First-principles data

- MnWO4 [I4_1/a]: r2SCAN+U largest site-resolved magnetic moment 4.41 Bohr magnetons, Js 0.00 T, energy of the lowest non-ferromagnetic order relative to the ferromagnetic state -2 meV per magnetic atom [experiment: MnWO4 (wolframite, monoclinic P2/c): ordered moment = 4.5 μB (for Mn, 9 K, neutron diffraction)]
- CoS [F-43m]: DFT-r2SCAN largest site-resolved magnetic moment 2.15 Bohr magnetons, Js 0.00 T, energy of the lowest non-ferromagnetic order relative to the ferromagnetic state -207 meV per magnetic atom
- RbPdCrF6 [Pmmm]: r2SCAN+U largest site-resolved magnetic moment 2.45 Bohr magnetons, Js 0.00 T, energy of the lowest non-ferromagnetic order relative to the ferromagnetic state -79 meV per magnetic atom
- NiFeVO4 [Imma]: r2SCAN+U largest site-resolved magnetic moment 3.72 Bohr magnetons, Js 0.16 T, energy of the lowest non-ferromagnetic order relative to the ferromagnetic state -149 meV per magnetic atom [experiment: NiFeVO4 (spinel, Fd-3m): saturation moment per atom = 0.1 μB (0 K)]